DFT results

1. geikielite (magnesium titanium trioxide), Ga atom occupying a Mg lattice site (Ga_Mg), 1/8 substitution: r²SCAN+D3(BJ) calculated widest gap near the Fermi level 3.805 eV, calculated gap between filled and empty levels 0.035 eV; vs experimental value: undoped MgTiO3 (geikielite, R-3): band gap = 3.7 eV
2. wurtzite zinc telluride (P6_3mc), Pb atom occupying a Zn lattice site (Pb_Zn), 1/18 substitution: HISS calculated widest gap near the Fermi level 1.837 eV, calculated gap between filled and empty levels 1.837 eV; vs experimental value: ZnTe (P63mc): band gap = 2.3 eV (nanostructure, micro-photoluminescence of single nanowires at room temperature)